Simulation summary

PET-MAD-S 1.6 (machine-learned potential) run on CdS (P63mc), at 1.5 GPa finished: volume = 25 Å³ per atom [measured: CdS (F-43m) at ambient pressure: volume 24.81 Å³/atom (diffraction)]
PET-MAD-S 1.6 (machine-learned potential) run on ZnTe (P6422) finished: volume = 26 Å³ per atom [measured: ZnTe (F-43m): volume 28.22 Å³/atom (diffraction)]
PET-OMat-S (machine-learned potential) run on intermetallic TaWNi6 (P-6m2) finished: lowest optical phonon at the zone centre (negative if imaginary) = 94.77 cm⁻¹
MACE-MPA-0 (machine-learned potential) run on Y3InO (yttrium indium oxide) (Pm-3m) finished: formation energy = -1.5 eV per atom
PET-OMat-S (machine-learned potential) run on ordered Ga0.75Al0.25P (Amm2), ε_biax = +1.5% in the (001) plane finished: energy relative to the unstrained cell = 3.656 meV/atom, mean in-plane stress, positive in tension = 1.835 GPa
DFT (LDA) run on Ga2B2N3As (P-6m2) finished: volume = 13 Å³ per atom
DFT (PBE) run on rock-salt SiC finished: formation energy = 0.5 eV per atom [measured: SiC (phase not stated): formation enthalpy -65.3 kJ/mol (298 K)]
rVV10 run on orthorhombic PdS2 (Pbca) finished: density = 4.765 g/cm³, mean distance to the nearest neighbour = 2.203 Å, lattice constant a = 5.591 Å, lattice constant b = 5.664 Å, lattice constant c = 7.506 Å, mean distance from the S site to its 4 nearest neighbours = 2.528 Å [measured: density 4.91 g/cm³, a = 5.46, b = 5.541, c = 7.531 Å (powder, on the paper's own axes)]
PET-OMAD-S (machine-learned potential) run on ScSbSTe2 (Cm) (remark: without LO-TO splitting) finished: highest zone-center phonon frequency = 274 cm⁻¹
PBE+D3(BJ) run on ReWS3Se (P3m1) finished: volume = 18 Å³ per atom
hybrid DFT (HSE06) run on rhombohedral Al4C3, ε_biax = +1.5% in the (0001) plane finished: calculated band gap = 2.2 eV [measured: unstrained Al4C3 (R-3m): band gap 2.3 eV (single crystal, optical absorption)]
SCAN run on intermetallic CoNiZnSn (P4mm), ε_biax = -1.2% in the (001) plane finished: net magnetic moment = 0.3 μB per atom